- Al4Gd2CaSiO12 (space group I4_1/acd, no. 142): PBEsol ΔSCF, scaled to measurement energy of Ce³⁺'s lowest 4f-5d absorption 2.69 eV, energy of Ce³⁺'s 5d-4f emission 2.42 eV
- Gd2Si2O7 (space group P2_1/c, no. 14): r²SCAN+U ΔSCF, scaled to measurement energy of Ce³⁺'s lowest 4f-5d absorption 3.46 eV, energy of Ce³⁺'s 5d-4f emission 3.01 eV
- Sr3B2O6 (space group R-3c, no. 167): r²SCAN+U ΔSCF, scaled to measurement energy of Ce³⁺'s lowest 4f-5d absorption 3.48 eV, energy of Ce³⁺'s 5d-4f emission 3.09 eV
- Al13Gd9Ca3Si7O44N4 (space group C2, no. 5): PBEsol ΔSCF, scaled to measurement energy of Ce³⁺'s lowest 4f-5d absorption 2.33 eV, energy of Ce³⁺'s 5d-4f emission 1.93 eV
- YLaI2Cl4 (space group R32, no. 155), site: La1: r²SCAN+U ΔSCF, scaled to measurement energy of Ce³⁺'s lowest 4f-5d absorption 3.19 eV, energy of Ce³⁺'s 5d-4f emission 2.72 eV
- BaGdO2F (space group Imma): PBEsol ΔSCF, scaled to measurement energy of Ce³⁺'s lowest 4f-5d absorption 3.12 eV, energy of Ce³⁺'s 5d-4f emission 2.03 eV
- Ca2Si5N8 (space group Cc, no. 9): PBEsol ΔSCF, scaled to measurement energy of Ce³⁺'s lowest 4f-5d absorption 3.11 eV, energy of Ce³⁺'s 5d-4f emission 2.78 eV
- Y14H3O14F11 (space group R3, no. 146), site: Y1: r²SCAN+U ΔSCF, scaled to measurement energy of Ce³⁺'s lowest 4f-5d absorption 2.85 eV
- MgLuGd3Si3O13 (space group P6_3, no. 173): r²SCAN+U ΔSCF, scaled to measurement energy of Ce³⁺'s lowest 4f-5d absorption 3.68 eV, energy of Ce³⁺'s 5d-4f emission 3.30 eV
- YAl3Se6 (yttrium aluminum selenide) (space group P-31c, no. 163): r²SCAN+U ΔSCF, scaled to measurement energy of Ce³⁺'s lowest 4f-5d absorption 2.86 eV, energy of Ce³⁺'s 5d-4f emission 2.73 eV
- Ba5B3O9Br (space group C222_1, no. 20), site: Ba4: r²SCAN+U ΔSCF, scaled to measurement energy of Ce³⁺'s lowest 4f-5d absorption 3.45 eV, energy of Ce³⁺'s 5d-4f emission 2.95 eV
- Ca2Gd4Al7Si3O23N (space group C2), site: Gd1: r²SCAN+U ΔSCF, scaled to measurement energy of Ce³⁺'s lowest 4f-5d absorption 2.03 eV, energy of Ce³⁺'s 5d-4f emission 1.64 eV
- LuLaB2O6 (space group P2_1/c, no. 14): r²SCAN+U ΔSCF, scaled to measurement energy of Ce³⁺'s lowest 4f-5d absorption 3.44 eV, energy of Ce³⁺'s 5d-4f emission 3.08 eV
- Sr2LaAlO5 (strontium lanthanum aluminum oxide) (space group P2_1/c, no. 14): r²SCAN+U ΔSCF, scaled to measurement energy of Ce³⁺'s lowest 4f-5d absorption 2.95 eV, energy of Ce³⁺'s 5d-4f emission 2.62 eV
- Ba2Na2RbH5Br2 (space group I4/mmm, no. 139): r²SCAN+U ΔSCF, scaled to measurement energy of Ce³⁺'s lowest 4f-5d absorption 3.24 eV, energy of Ce³⁺'s 5d-4f emission 2.62 eV